First-principles data

* hexagonal lithium peroxide: PBE0@PBE calculated bandgap 5.21 eV [measured: optical gap = 3.0 eV (powder, 295 K, UV/Vis diffuse reflectance)]
* BiCrO3 (bismuth chromite) [R32, #155], uniaxial strain ∥ [0001]: -1%: PBE0 calculated bandgap 2.88 eV [measured: unstrained BiCrO3 (C2/c): band gap = 2.7 eV (approximate value)]
* Ti4N4SO [Cm], +4.5% shear strain between [100] and [010]: PBE calculated bandgap 1.77 eV
* GaAlN2 [P3m1]: HSE06 calculated bandgap 4.23 eV